Within r2SCAN, Nb3TaPN3 (Pm, #6) is found to have a lattice constant a of 5.299 Å, a b of 3.052 Å and a lattice parameter c of 5.992 Å.
wurtzite indium phosphide(10-10) surface (3.6 Å thick film) was studied in r2SCAN, where its E_vac − E_VBM equals 5.45 eV. Experimentally, InP (F-43m) has an ionisation energy of 5.7 eV (sum of gap and electron affinity).
YScInN3 (yttrium scandium indium nitride) (I4mm, #107) was studied in PBE, where its bulk elastic modulus equals 164 GPa.
Within PBEsol, intermetallic WCo(11-20) surface (P-6m2, #187) (8.1 Å thick film) is found to have a DOS near EF (about ±0.2 eV) of 1.173 states/eV per atom, a spin polarisation of the electronic states near the Fermi level of -16.82 % and a max. atomic spin moment ms of 0.761 μB.
covellite copper(II) sulfide was studied in LDA, where its DOS near EF (about ±0.4 eV) equals 0.304 states/eV per atom.
Within PBE+D3, chalcopyrite cadmium tin arsenide(110) surface (4.3 Å thick film) (remark: doubtful: it includes the strain energy of another functional's geometry) is found to have a surface formation energy of 0.56 J m⁻².
Se-site Bi (site 2 of 3) in W2Nb2S5Se3 (P3m1, #156) (site fraction 1/9) was studied in PBE+D3(BJ), where its lattice constant a equals 3.246 Å, its lattice parameter c equals 25.12 Å, its average distance from the impurity site to the 3 nearest atoms equals 3.037 Å and its ΔV/V (per-atom volumes) equals 0.859 %.
Within PET-MAD-S 1.6 (machine-learned potential), a neutral Zn vacancy (4-fold site) in CaZn2AsSb (P3m1) (30-atom cell, from the pure elements) is found to have a formation energy E_f of 1.27 eV.
Within PBE+D3(BJ), Zn3CdSe2Te2 (Cmm2, #35) is found to have a hole effective mass (harmonic mean over directions) of 0.183 m₀.
Within PBE, half-Heusler TiCoSb (F-43m) is found to have a computed widest band gap in the vicinity of the Fermi level of 1.068 eV and a computed gap between the highest occupied and lowest unoccupied levels of 1.068 eV.
In2GaAlN4 (indium gallium aluminum nitride) (I-4, #82) was studied in AM05, where its computed widest band gap in the vicinity of the Fermi level equals 1.001 eV and its computed gap between the highest occupied and lowest unoccupied levels equals 1.001 eV.
Within HSE06@PBE, the (100) surface of ZrO2 (P42/nmc) (5.4 Å film) is found to have a computed electronic band gap of 4.39 eV. In the lab, bulk ZrO2 (tetragonal, P42/nmc) shows a band gap of 5.8 eV.
Hg2P3Cl(001) surface (C2/c, #15) (3.7 Å thick film) was studied in PBE, where its electron affinity equals 3.21 eV.
Within PBE, In4S5Se(100) surface (C2, #5) (9.7 Å thick film) is found to have an electron affinity of 5.17 eV.
A freestanding sheet of HfSSe (P3m1, #156) (1-layer) was studied in revPBE (remark: doubtful), where its E_vac − E_VBM equals 5.85 eV.
A neutral P-on-Cr antisite in WCr2P3 (P-6m2) (24-atom cell, from the pure elements) was studied in PBEsol, where its formation energy E_f equals 3.46 eV.
A neutral Na antisite on the La site in NaLaZr2O6 (sodium lanthanum zirconium oxide) (Imm2, #44) (supercell of 40 atoms) was studied in r2SCAN, where its computed widest band gap in the vicinity of the Fermi level equals 4.232 eV and its computed gap between the highest occupied and lowest unoccupied levels equals 0.000 eV.
K4AgAuSb2 (potassium silver gold antimonide) (C2/m, #12) was studied in PBEsol, where its enthalpy of formation equals -0.43 eV atom⁻¹.
A freestanding sheet of ZrSn2S6 (zirconium tin sulfide) (C2/m, #12) (1-layer) was studied in LDA, where its E_vac − E_VBM equals 6.72 eV.
A freestanding sheet of As2Sb2SeTeS4 was studied in PBEsol+D3(BJ) (remark: doubtful: it includes the strain energy of another functional's geometry), where its ΔE_mix vs. isostructural 2D As2Sb2SeTe5 and 2D As2Sb2SeS5 equals 47.52 meV per atom.
Within MACE-MPA-0 (machine-learned potential), MgScGaO4 (magnesium scandium gallium oxide) (R3m, #160) is found to have an arithmetic mean of the Voigt and Reuss shear moduli of 63.46 GPa, a Young's modulus E in the Hill approximation of 167.3 GPa, an elastic stiffness coefficient c11 of 241.7 GPa, an elastic stiffness coefficient c12 of 124.1 GPa, an elastic stiffness coefficient c13 of 104.9 GPa and an elastic stiffness coefficient c33 of 229.8 GPa.
Within PBEsol, intermetallic RhCo (P-6m2, #187) is found to have a net spin moment of 1.16 μ_B/atom.
Within PBE, Al4Sb3As (P-43m) is found to have a HV (empirical estimate) of 4.851 GPa, an aggregate compressional wave velocity VP of 4.891 km/s, a vt (polycrystal) of 2.842 km/s and a Debye characteristic temperature from elastic data of 307.0 K.
Within LDA, a (11-20) slab of MgCdS2 (magnesium cadmium sulfide) (P3m1, #156) (6.0 Å thick film) is found to have an E_vac − E_VBM of 6.38 eV.
Within SevenNet-0 (machine-learned potential), titanium nitride(001) surface (14.7 Å thick film) is found to have a surface formation energy of 1.43 J m⁻².
intermetallic WMo5(100) surface (P2/m, #10) (8.1 Å thick film) was studied in PBEsol, where its surface formation energy equals 3.45 J m⁻².
Within PBEsol, Ga2PSb(11-20) surface (P3m1, #156) (6.2 Å thick film) is found to have a computed direct gap Eg,dir of 0.857 eV.
Within r2SCAN, tetragonal germanium disulfide(110) surface (I-42d, #122) (9.8 Å thick film) (remark: doubtful: it includes the strain energy of another functional's geometry) is found to have a surface formation energy of 0.59 J m⁻².
Within rigid-ion Morse (force field), the (11-20) surface of h-MgO (P63/mmc) (7.0 Å film) is found to have a surface formation energy of 1.17 J m⁻². Experimentally, MgO (Fm-3m) has a mean surface energy of 1.04 J/m² (powder, heat of solution).
Within r2SCAN+rVV10, a freestanding sheet of 1T-titanium diselenide (2-layer-thick film) is found to have a computed electronic band gap of 0.00 eV. Experimentally, TiSe2 (normal phase, 3 trilayers, P-3m1) has a band gap of 0.04 eV (few layers, film, 3 layers, 300 K, ARPES lineshape fitting).
Within PBE, a thin film exposing the (001) face of nickel oxide (roughly 8 Å in thickness, outermost Ni sites occupied by Mg) is found to have a mean nearest-neighbour distance of 2.093 Å, a thickness excluding van der Waals radii of 6.433 Å and a nearest-neighbour distance from a substitution site to the rest of the slab of 2.083 Å.
Within PBEsol, Se-site Cl (site 4 of 5) in a sheet of Sn3SSe5 (site fraction 1/15) is found to have a computed widest band gap in the vicinity of the Fermi level of 0.795 eV and a computed gap between the highest occupied and lowest unoccupied levels of 0.000 eV.